Simulation summary

HSE06@PBE predicts that a neutral Mg-on-Zn antisite (site 1 of 5) in MgZn5O6 (P3m1) (36-atom cell) has a computed widest gap near the Fermi level of 2.886 eV and a computed gap between filled and empty levels of 2.886 eV.

r²SCAN+rVV10 gives the V_C^0 defect (next to 4 Mo and 2 W) in MoWC (P21212) (24-atom cell) a density of states within about 0.4 eV of the Fermi level of 0.502 states/eV per atom.

DFT (r2SCAN) predicts that the (001) surface of TaNi3 (Pmmn) (9.0 Å film) has a surface energy of 2.78 J/m².

DFT-PBEsol predicts that the Sn_Co^0 defect in Heusler SnCo2Ti (Fm-3m) (32-atom cell, from the pure elements) has a formation energy of 3.56 eV.

DFT-PBEsol gives the (100) surface of Ru2NiAl3 (Cmmm) (4.1 Å film) a surface energy of 2.52 J/m².

DFT-PBE gives the (11-20) facet of MgCaLi4Si2 (R3m) (9.0 Å film) (remark: doubtful: it includes the strain energy of another functional's geometry) a surface energy of 0.72 J/m².

DFT-PBEsol predicts that the (11-20) facet of ZnCdTe2 (P3m1) (4.4 Å film) has a mean distance to the nearest neighbour of 2.601 Å, a distance between the film's outermost nuclei of 2.900 Å and a shortest distance between two atoms of 2.554 Å.

DFT-PBEsol predicts that TaNb2N3 (P-6m2) has a lattice constant a of 2.931 Å and a lattice constant c of 8.588 Å.

DFT-PBE predicts that the Mo_W^0 defect in MoWS3Se (P3m1) (24-atom cell, from the pure elements) (remark: doubtful: it includes the strain energy of another functional's geometry) has a formation energy of -0.16 eV.

DFT (r2SCAN) predicts that D019 GaTi3 has a lattice constant a of 5.685 Å and a lattice constant c of 4.617 Å. Experiment gives it a = 5.742, c = 4.635 Å (diffraction).

HSE06@PBE predicts that the (010) facet of hydrophilite (calcium chloride) (16.0 Å film) has an electron affinity of 1.96 eV.

DFT-PBEsol gives the Sb_Si defect (6-fold site) in Ge3Si3N8 (R-3m) (1 in 6) a lattice constant a of 5.733 Å, a lattice constant c of 14.11 Å, a mean distance from the doped site to its 6 nearest neighbours of 2.083 Å and a change in volume per atom of 4.843 %.

LDA+U gives the Ag_Hf defect in Hf2TiO6 (C222) (12.5% Ag) a net spin moment of the cell of 1 μB and a largest spin moment on one atom of 0.210 μB.

rev-vdW-DF2 predicts that the La_Y defect (next to 4 Mg and 8 Y) in Y2Mg (R32) (1 in 16) (remark: doubtful: it includes the strain energy of another functional's geometry) has a substitution energy of -0.03 eV.

DFT-PBEsol gives a neutral Sb vacancy in zinc-blende GaSb (F-43m) (32-atom cell, Sb-rich) a formation energy of 2.93 eV.

DFT (LDA) predicts that the (11-20) surface of MgZn3O4 (P3m1) (6.4 Å film) has a mean distance to the nearest neighbour of 1.885 Å, a distance between the film's outermost nuclei of 4.876 Å and a shortest distance between two atoms of 1.839 Å.

DFT (LDA) predicts that B3P2N (Cmc21) has an electron effective mass of 0.37 electron masses.

DFT-PBE gives the (001) facet of rocksalt zirconium nitride (Fm-3m) (9.1 Å film) a density of states within about 0.2 eV of the Fermi level of 0.422 states/eV per atom.

rev-vdW-DF2 predicts that a sheet of Sb2Se2Te (R3m) (1 layer) (remark: doubtful) has an electron affinity of 4.98 eV.

DFT-PBEsol predicts that the (11-20) facet of MoTiN (P3m1) (6.0 Å film) has a mean distance to the nearest neighbour of 1.993 Å, a distance between the film's outermost nuclei of 4.428 Å and a shortest distance between two atoms of 1.929 Å.

DFT-PBEsol gives the (111) facet of alpha-germanium (16.6 Å film, hydrogen-capped) an electron affinity of 4.24 eV.

DFT-PBE gives D019 Ti3Sn (P63/mmc) a density of states within about 0.2 eV of the Fermi level of 1.032 states/eV per atom.

rev-vdW-DF2 gives a sheet of PbBrI (P3m1) (1 layer) a formation energy of -0.97 eV per atom.

r²SCAN+D3(BJ) predicts that the (0001) facet of β-silicon nitride (P63/m) (7.3 Å film) (remark: doubtful: it includes the strain energy of another functional's geometry) has a surface energy of 3.23 J/m². As measured, Si3N4 (phase not stated) has a mean surface energy of 1.8 J/m² (clean powder).